DFT results

1. RhSn (#12): mBEEF density of states within about 0.2 eV of the Fermi energy 0.246 states/eV per atom, Fermi velocity averaged over the Fermi surface 4.770 10⁵ m/s
2. Cs₂Na₂HfSe₄ (#21): DFT-PBEsol (remark: without LO-TO splitting) highest-frequency Γ mode without LO–TO splitting 257 cm⁻¹
3. CrAu2 (I4/mmm), +2.4% uniaxial strain along [001]: r2SCAN+rVV10 net magnetization 0.0 μ_B/atom
4. Li₅BiO₅ (#12): DFT (LDA) directionally averaged hole effective mass (harmonic mean) 1.217 m_0
5. NbCu₇ (#225): r2SCAN-L density of states within about 0.2 eV of the Fermi energy 0.995 states/eV per atom, maximum spin magnetic moment on a single atom 0.000 μ_B
6. VAu (R-3m): DFT (r2SCAN) speed of sound (shear waves, polycrystal) 1.839 km s⁻¹, Debye temperature derived from elastic moduli 248.6 K
7. SnB₂O₃F₂ (#157): DFT (LDA) Debye temperature derived from elastic moduli 578.4 K
8. body-centered cubic Ag₃PO₄: MACE-MPA-0+D3(BJ) (machine-learned potential) volume per atom 14 A^3/atom [measured: volume 13.68 Å³/atom (diffraction)]
9. SrZn₇O₈ (#156): MS0 (remark: doubtful: it includes the strain energy of another functional's geometry) formation energy -1.6 eV per atom
10. ordered ScSe₀.₂S₀.₈ (#71), [100] axis strained uniaxially by -1.5%: hybrid DFT (HSE06) volume per atom 18 A^3/atom
11. Ir₂AgCu₄ (#160): DFT (LDA) density of states within about 0.2 eV of the Fermi energy 0.633 states/eV per atom
12. Co₂PtFe₈ (#12): MACE-MPA-0 (machine-learned potential) (remark: without LO-TO splitting) highest-frequency Γ mode without LO–TO splitting 266 cm⁻¹
13. GaBN₂ (#187), pressure: 4 GPa: LDA (VWN) calculated direct gap Eg,dir 1.705 eV
14. CoPd3 (P4/nmm): DFT (LDA) (remark: doubtful) maximum spin magnetic moment on a single atom 1.800 μ_B [measured: CoPd3 (alloy, Fm-3m): ordered moment 2 μB (for Co, neutron diffuse scattering)]
15. C₇H₅IO₂ (#4), pressure: 4.5 GPa: DD-r2SCANH calculated electronic band gap 3.2 eV
16. MoTaSeTe₃ (#156): DFT (LDA) density of states within about 0.4 eV of the Fermi energy 0.476 states/eV per atom, maximum spin magnetic moment on a single atom 0.000 μ_B
17. BaNiCl₆ (#166): PET-OMAD-S (machine-learned potential) volume per atom 23 A^3/atom
18. Bi₂Si₂O₇ (#12): mBJ CBM effective mass 0.81 m_0
19. CdPbO₂ (#25), pressure: 8 GPa: r2SCAN+D3(BJ) calculated electronic band gap 1.1 eV
20. FeRuGa (#11): DFT (r2SCAN) net magnetization 0.9 μ_B/atom
21. CuTi₄Al₅ (#123): DFT (r2SCAN) volume per atom 15 A^3/atom
22. NbSe₂ (#194), under biaxial strain of -2% in the (0001) plane: GFN1-xTB (tight binding) volume per atom 17 A^3/atom [measured: unstrained NbSe2 (P-6m2): volume 22.24 Å³/atom (diffraction)]
23. InGa₆N₇ (#146): hybrid DFT (HSE06) ρ 6.298 g/cm3, average distance from each atom to its closest neighbor 1.958 Å, length of lattice vector a 8.537 Å, length of lattice vector c 7.911 Å, average of the 4 shortest interatomic distances from the N site 1.979 Å
24. Hf₂MnSe₃S₃ (#8): DFT-PBEsol (remark: doubtful: it includes the strain energy of another functional's geometry) formation energy -1.1 eV per atom